First-principles data

Compound; Symmetry; Case; Method; Remark; Atomic volume [A^3/atom]; observed
cubic LiYPtSn; F-43m; -; GGA-PBEsol; -; 18.4; -
D03 Fe3Ge; -; +3% biaxial strain in the (110) plane; r²SCAN; -; 12.2; unstrained Fe3Ge (P63/mmc): volume 12.21 Å³/atom (diffraction)
rhombohedral AgIn2BiI6; R3; -; HSE; -; 42.4; -
orthorhombic CaYPtGa; Amm2; -; LDA; doubtful: it relaxed to a cell whose proportions differ from the given one's by over 8%; 21.8; -
orthorhombic RuPtO4; Cmmm; at 2 GPa; GGA-PBEsol; -; 10.5; -
antifluorite Ca2Sn; -; -2% uniaxial strain along [001]; GGA-PBEsol; -; 34.3; -
trigonal GaAlNAs; P3m1; at 6 GPa; HSE; -; 15.6; -
cubic ZrIrPdAl; F-43m; -; GGA-PBEsol; -; 15.9; -